Simulation summary

Formula & expt. & Method & Atomic volume [A^3/atom] \\
\hline
C40 tantalum disilicide & volume = 14.47 Å³/atom (diffraction) & PBEsol & 14.3 \\